LDA run on NaMnCl3 (space group R-3), +3% biaxial strain in the (11-20) plane finished: net magnetic moment μ = 1.00 Bohr magnetons per atom
vdW-DF run on cubic perovskite FeO₃Sr (space group Pm-3m, #221), +4.5% uniaxial strain along [001] finished: net magnetic moment μ = 0.72 Bohr magnetons per atom; vs experiment: unstrained FeO3Sr (Pm-3m): saturation moment per atom 0.7 μB (in a saturating field, 4 K, pulsed-field magnetization along [111])
PBEsol run on CrNiSe2 (space group P-31m) (remark: not the ground state) finished: net magnetic moment μ = 0.70 Bohr magnetons per atom
optB86b-vdW run on Co3N (space group P6322) finished: net magnetic moment μ = 0.62 Bohr magnetons per atom
PBEsol run on Cu₄MnSe₄ (space group I-42m, #121) finished: net magnetic moment μ = 0.33 Bohr magnetons per atom
HSE06 run on Zn2Co2N (space group P4/mmm) finished: net magnetic moment μ = 0.40 Bohr magnetons per atom
HISS run on AgCuF₆ (space group P312, #149) finished: net magnetic moment μ = 0.00 Bohr magnetons per atom
AM05 run on Au₃Mo (space group Pmmn, #59) finished: net magnetic moment μ = 0.20 Bohr magnetons per atom
LDA run on B2 MnNi finished: net magnetic moment μ = 2.15 Bohr magnetons per atom
HISS run on F₆MoV (space group R-3, #148), +2.25% uniaxial strain along [11-20], other dimensions held finished: net magnetic moment μ = 0.62 Bohr magnetons per atom
rSCAN run on MgO₃V (space group Cmcm, #63) finished: net magnetic moment μ = 0.20 Bohr magnetons per atom
AM05 run on MnSi₂ (space group P6₂22, #180) finished: net magnetic moment μ = 0.33 Bohr magnetons per atom
HSE06 run on NiPd₄ (space group Fmmm, #69) finished: net magnetic moment μ = 0.48 Bohr magnetons per atom
HSE06 run on In₂MnS₂Se₂ (space group P1, #1), on the lattice of MnGa2S2Se2 finished: net magnetic moment μ = 0.71 Bohr magnetons per atom
LDA run on CoPt₈ (space group I4/mmm, #139) finished: net magnetic moment μ = 0.40 Bohr magnetons per atom
MS0 run on Fe₄MgZr (space group F-43m, #216) finished: net magnetic moment μ = 1.11 Bohr magnetons per atom
r2SCAN+D3(BJ) run on FeSe₂TaTe (space group Pm, #6) (remark: not the ground state) finished: net magnetic moment μ = 0.59 Bohr magnetons per atom
HSE06 run on MnIrCoGe (space group F-43m), at 9 GPa finished: net magnetic moment μ = 1.28 Bohr magnetons per atom
LDA run on CoMg₄NiO₆ (space group C2/m, #12) finished: net magnetic moment μ = 0.42 Bohr magnetons per atom
HSE06 run on Br₄LiRu (space group I-4, #82) (remark: doubtful: a missing or small moment may come from starting with too little spin, or none) finished: net magnetic moment μ = 0.17 Bohr magnetons per atom
HSE06 run on CoMoPt₂ (space group Cmcm, #63) finished: net magnetic moment μ = 0.82 Bohr magnetons per atom
HSE06 run on C₂FeN₂S₂ (space group C2/m, #12), +0.75% uniaxial strain along [100] (remark: not the ground state) finished: net magnetic moment μ = 0.57 Bohr magnetons per atom
PBEsol+SOC run on AlFe₈Ga₂Zn (space group P-1, #2) finished: net magnetic moment μ = 1.50 Bohr magnetons per atom
HSE06 run on CuGdO₂ (space group P6₃/mmc, #194), -1% biaxial strain in the (0001) plane finished: net magnetic moment μ = 1.75 Bohr magnetons per atom
HISS run on CoTi₂ (space group I4/mmm, #139), at 2 GPa finished: net magnetic moment μ = 0.15 Bohr magnetons per atom
LDA run on Co₂Ge (space group Fm-3m, #225) (remark: doubtful) finished: net magnetic moment μ = 0.30 Bohr magnetons per atom
r²SCAN run on F₆FeIn (space group P-1, #2), -0.5% uniaxial strain along [11-20] finished: net magnetic moment μ = 0.00 Bohr magnetons per atom
HSE06 run on F₆FeFr (space group R-3, #148) finished: net magnetic moment μ = 0.38 Bohr magnetons per atom
PBEsol run on ordered MnS₀.₂₅Te₀.₇₅ (space group R3m, #160), on the lattice of Zn4STe3 finished: net magnetic moment μ = 2.26 Bohr magnetons per atom
r²SCAN run on L12 Co₃Pt finished: net magnetic moment μ = 1.58 Bohr magnetons per atom
PBEsol run on CoNi₈Pd₃ (space group C2/m, #12) finished: net magnetic moment μ = 0.65 Bohr magnetons per atom
LDA run on B2 MnRh finished: net magnetic moment μ = 1.98 Bohr magnetons per atom